How well do first-principles methods describe KBePO4 (Pna21)?

Volume: calculated: r2SCAN+rVV10 12.28 Å³/atom; r2SCAN0 12.32 Å³/atom; r2SCAN meta-GGA 12.49 Å³/atom | experiment: 12.51 Å³/atom (diffraction)